1. scheelite-type ScVO4 (space group I41/a): hybrid DFT (HSE06) calculated VBM–CBM gap 4.1 eV [expt.: ScVO4 (I41/amd): optical gap 3.49 eV (77 K, lowest band of the luminescence excitation spectrum)]
2. monoclinic RuPSe (space group P21/c), +0.75% biaxial strain parallel to (001): hybrid DFT (HSE06) calculated VBM–CBM gap 1.0 eV
3. trigonal HfV2Rh9 (space group P-3m1), -0.8% biaxial strain parallel to (0001): r2SCAN+SOC calculated VBM–CBM gap 0.0 eV
4. tetragonal Cr5Al (space group P4/mmm): DFT (PBEsol) (remark: doubtful) calculated VBM–CBM gap 0.0 eV
5. monoclinic HfZr2N4 (space group Cm): DSH+SOC calculated VBM–CBM gap 1.9 eV
6. rhombohedral Sb (space group R-3m), +1% biaxial strain parallel to (11-20): hybrid DFT (HSE06) calculated VBM–CBM gap 0.0 eV [expt.: unstrained Sb (amorphous): band gap 0.1 eV]
7. cubic ZrRu2Si (space group Fm-3m), at 1.5 GPa: PBEsol+DMFT calculated VBM–CBM gap 0.3 eV
8. monoclinic Ca6S5Se (space group C2/m), ε_[100] = -3%, uniaxial: evGW0@r2SCAN calculated VBM–CBM gap 4.2 eV
9. 3R β-CuCNS (space group R3m): DFT (PBEsol) calculated VBM–CBM gap 2.1 eV [expt.: optical gap 3.6 eV (β, p-type, absorption edge at 345 nm, diffuse reflectance)]
10. monoclinic YAgSe2 (space group C2/m), -1% biaxial strain parallel to (010): DFT (LDA) calculated VBM–CBM gap 1.4 eV
11. rhombohedral Hg3ZnSTe3 (space group R3m), +2.4% biaxial strain parallel to (11-20): hybrid DFT (HSE06) calculated VBM–CBM gap 0.4 eV
12. LiLaTe2 (space group P3m1): LDA (VWN) calculated VBM–CBM gap 1.6 eV